Simulation summary

Task: estimate the r²SCAN result for triclinic IrBa$_4$O$_7$ (0 0 1) (P$\bar{1}$) (on: anion).
Answer: adsorption energy of atomic hydrogen on a surface anion -1.66 eV

Task: estimate the r²SCAN result for the (100) surface of Sr3Ca(O2)4 (P4/mmm) (remark: perhaps lowered by a distortion).
Answer: surface energy 0.61 J m-2

Task: estimate the r²SCAN result for tetragonal AgCu$_2$Sc$_2$ (1 1 2) (I4/mmm).
Answer: surface energy 1.44 J m-2

Task: estimate the r2SCAN+rVV10 result for CdZn15 (P-6m2) (face: (0 0 1)).
Answer: area fraction of {0001} facets in the Wulff shape 41 %

Task: estimate the r²SCAN result for Ti3W2NiCu3 (I4mm).
Answer: magnetic moment 0.00 μ_B/atom

Experiment gives CrNiO4 (Cmcm) a volume of 11.57 Å³/atom (diffraction).
Q: What does r2SCAN+U+rVV10 give for orthorhombic CrNiO$_4$ (Cmcm)?
A: The atomic volume is 11.3 Å³/atom.

Task: estimate the r²SCAN result for cubic CdCo$_3$N (1 1 0) (Pm$\bar{3}$m).
Answer: WF 4.47 eV

Task: estimate the r²SCAN result for the (10-11) surface of Sc5Pt9Si7 (P-6).
Answer: surface energy 1.84 J m-2